Simulation summary

optB88-vdW gives LuZnSn (F-43m, cubic) a mean atomic volume of 23 Å^3/atom.
r²SCAN+D4 predicts that B2PSb (R3m, rhombohedral) (+1.5% [0001] uniaxial strain) has a mean atomic volume of 15 Å^3/atom.
LDA gives InAl2NAs2 (I-4m2, tetragonal) ((001) biaxial strain, ε = +2%) a mean atomic volume of 19 Å^3/atom.
PBE predicts that geversite (PtSb2) has a mean atomic volume of 23 Å^3/atom. In the lab, it shows a volume of 22.28 Å³/atom (diffraction).